* cementite-type Pd3P: r2SCAN lattice parameter a 6.054 Å, b 7.442 Å, c-axis lattice parameter 5.203 Å; vs measured: a = 5.971, b = 7.445, c = 5.166 Å (diffraction, on the paper's own axes)
* PaBr4 (protactinium tetrabromide) (I41/amd, #141): PBEsol lattice parameter a 8.757 Å, c-axis lattice parameter 7.931 Å, volumetric mass density 6.014 g cm⁻³, mean NN distance 2.810 Å, shortest interatomic distance 2.810 Å; vs measured: a = 8.824, c = 7.957 Å (diffraction), density 5.9 g/cm³ (298 K)
* CuPt-ordered InGaSb2: PBE lattice parameter a 4.545 Å, c-axis lattice parameter 22.31 Å, volumetric mass density 5.342 g cm⁻³, mean NN distance 2.740 Å, shortest interatomic distance 2.692 Å
* CrSi2 (chromium disilicide) (I4/mmm, #139), Ta dopant on a Cr site, substituted fraction x = 1/9: PBEsol lattice parameter a 3.081 Å, c-axis lattice parameter 7.564 Å, doped-site bond distance d_avg, averaged over the 10 nearest neighbours 2.558 Å, change in average atomic volume 3.032 %